Simulation summary

Formula & Space group & System & Theory & Remark & Result & expt. \\
\hline
ZrTi₂N₃(001) slab & Immm & film thickness 9.3 Å & GGA-PBE & - & density of states within about 0.2 eV of the Fermi level 0.370 states/eV per atom & - \\
Sn₅Si₇ & Cm & As substituting for Si (site 2 of 7), 7.14% As doping & GGA-PBEsol & - & density of states within about 0.4 eV of the Fermi level 0.168 states/eV per atom & - \\
Zr2AlSb & Pmn21 & - & GGA-PBEsol & - & volume 20.7 Å³/atom & - \\
InGaAl₂N₄ & I4̄ & - & GGA-PBE & - & lattice constant a 4.606 Å; lattice constant c 9.126 Å; density 5.051 g/cm³; mean distance to the nearest neighbour 1.949 Å; shortest distance between two atoms 1.904 Å & - \\
CuSnO₂ & - & ultrathin sheet & GGA-PBE & - & lattice constant a 3.844 Å; height between the outermost atoms 1.546 Å & - \\
sphalerite-type CdSe & - & In substituting for Cd, sublattice concentration 1/16 & GGA-PBE & doubtful: it includes the strain energy of another functional's geometry & substitution energy 0.63 eV & - \\
GaAlO₃ & R3c & - & GGA-PBE & - & volume 9.4 Å³/atom & - \\
SnTiO₄(110) slab & I4₁md & film thickness 9.5 Å & SCAN & - & electron affinity 5.44 eV & - \\
rock-salt BaO & Fm3̄m & - & PBE+D3(BJ) & - & shear modulus (Hill average) 42.35 GPa; Young's modulus (Hill average) 106.1 GPa; elastic constant C11 134.5 GPa; elastic constant C12 39.85 GPa; elastic constant C44 39.34 GPa; Poisson's ratio (Hill average) 0.252 & shear modulus = 36.7 GPa, C11 = 125.7 GPa (single crystal, 293 K, ultrasonic), C12 = 48.1 GPa (single crystal, 293 K, ultrasonic), C44 = 34 GPa (single crystal, single-crystal ultrasonics), Poisson's ratio = 0.256 (rock salt, single crystal, 298 K, Hill average from single-crystal constants, ultrasonic pulse) \\
Ga₃AlSb₄ & Cm & Pb substituting for Al (site 1 of 2), sublattice concentration 1/4 & GGA-PBE & - & computed gap between filled and empty levels 0.000 eV & - \\
beta-Sn & I4₁/amd & - & rVV10 & - & density of states within about 0.4 eV of the Fermi level 0.497 states/eV per atom & - \\
FeB(001) slab & Pnma & film thickness 4.0 Å & GGA-PBEsol & - & mean distance to the nearest neighbour 1.862 Å; distance between the film's outermost nuclei 2.856 Å; shortest distance between two atoms 1.678 Å & - \\
WMoGe₂(101̄0) slab & P3̄m1 & film thickness 5.4 Å & GGA-PBEsol & - & computed band gap 0.00 eV & - \\
CdZnSe₂(112̄0) slab & P3m1 & film thickness 12.4 Å & GGA-PBEsol & - & computed smallest direct gap 1.438 eV & bulk CdZnSe2 (alloy, F-43m): band gap = 2.1 eV (experimental value quoted from Adachi's 2009 compilation) \\
Hg₂SeTe(110) slab & Pmc2₁ & film thickness 7.8 Å & HSEsol & - & electron affinity 4.37 eV & - \\
Hf3C2N & Immm & (010) surface, 4.6 Å film & GGA-PBEsol & - & mean distance to the nearest neighbour 2.199 Å; distance between the film's outermost nuclei 2.323 Å; shortest distance between two atoms 2.181 Å & - \\